Q: What does HSE06 give for La₂IrCuC (P4/mmm)?
A: The lowest zone-center optical phonon frequency (negative if imaginary) is 18.60 1/cm.

Task: estimate the HISS result for Hf₂ZrPd₃Zn₆ (Imm2).
Answer: mean atomic volume 16.0 A^3/atom

Task: estimate the LDA result for PbSnSSe (R3m) (uniaxially strained by -0.8% along [11̄00]).
Answer: mean atomic volume 25.3 A^3/atom

Q: What does B3PW91 give for CuAgGa₂Br₈ (C2) (pressure: 1.5 GPa)?
A: The theoretical Eg (direct) is 3.728 eV.

Q: What does MACE-MPA-0 (machine-learned potential) give for LaAuO₂ (R3̄m) (+1.5% equibiaxial strain in (0001))?
A: The lowest zone-center optical phonon frequency (negative if imaginary) is 74.88 1/cm.

Q: What does MACE-MPA-0 (machine-learned potential) give for Ti₃RuAg₄ (P4/mmm) (remark: without LO-TO splitting)?
A: The ω_max(Γ) is 229 1/cm.

Q: What does r2SCAN give for PNO (I2₁2₁2₁) (remark: without LO-TO splitting)?
A: The ω_max(Γ) is 1283 1/cm.

Task: estimate the HSE06 result for Ti₂Co (I4/mmm).
Answer: total magnetic moment per atom 0.17 μB per atom

Q: What does PBEsol give for BaSnZnSb2 (Cmc21)?
A: The bulk modulus B0 is 37 GPa.

Q: What does HSE06 give for Cr₄In (I4/m)?
A: The mean atomic volume is 12.9 A^3/atom.

Q: What does WC give for PbMg₃Zn₂Se₆ (Cm)?
A: The mean atomic volume is 25.1 A^3/atom.

Q: What does r2SCAN give for SrNiSeO₆ (P312) (pressure: 4 GPa) (remark: without LO-TO splitting)?
A: The ω_max(Γ) is 742 1/cm.

Task: estimate the SevenNet-l3i5 (machine-learned potential) result for BeZn₃Se₄ (Pm) (+2.4% equibiaxial strain in (010)).
Answer: elastic strain energy 8.574 meV/atom and mean in-plane normal stress in the tension-positive convention 2.562 GPa

Q: What does HSE06 give for MgCeSn (I4/mmm) (under biaxial strain of +3% in the (100) plane, other dimensions fixed)?
A: The total magnetic moment per atom is 0.38 μB per atom.

Q: What does PBEsol give for TaWSi2 (Pm) (on the lattice of TaWAl2)?
A: The D(E) averaged from about 0.2 eV below to about 0.2 eV above EF is 0.606 states/eV per atom, the average band velocity magnitude at EF is 3.637 10⁵ m/s, the direction-averaged Drude plasma frequency is 4.394 eV and the direction-averaged ρλ is 11.92 10⁻¹⁶ Ω m².

Task: estimate the MACE-MPA-0 (machine-learned potential) result for HgCd₃S₂Te₂ (P3m1).
Answer: mean atomic volume 31.6 A^3/atom

Q: What does PBEsol give for V₂SiO₅ (I4₁/amd)?
A: The D(E) averaged from about 0.4 eV below to about 0.4 eV above EF is 0.607 states/eV per atom, the degree of spin polarisation around EF is 77.85 %, the G_VRH is 86.88 GPa, the E_VRH is 227.4 GPa, the stiffness matrix element C11 is 345.5 GPa and the stiffness matrix element C12 is 186.9 GPa.

Task: estimate the WC result for TaTiMo2 (C2/m).
Answer: theoretical band-gap energy 0.00 eV

Task: estimate the r2SCAN+D3(BJ) result for Na₂TlNbO₄ (I4̄2m).
Answer: mean atomic volume 16.1 A^3/atom

Q: What does r2SCAN give for LiPd₂H (Fd3̄m)?
A: The mean atomic volume is 15.1 A^3/atom.

In the lab, unstrained CdCN2 (R-3m) shows a volume of 13.10 Å³/atom (diffraction).
Q: What does r2SCAN+D3(BJ)-ATM give for CdCN2 (R-3m) (-0.5% biaxial strain in the (0001) plane)?
A: The mean atomic volume is 13.0 A^3/atom.

Q: What does r2SCAN give for RuAl₂ (I4/mmm) (remark: without LO-TO splitting)?
A: The ω_max(Γ) is 457 1/cm.

Task: estimate the PET-MAD-S 1.6+D3(BJ) (machine-learned potential) result for Ga₄Br₃Cl (Cm) (remark: doubtful: it relaxed to a cell whose proportions differ from the given one's by over 8%).
Answer: E_f -0.78 eV atom⁻¹

Q: What does HSE06 give for BaSbO₃ (R3)?
A: The mean atomic volume is 17.1 A^3/atom.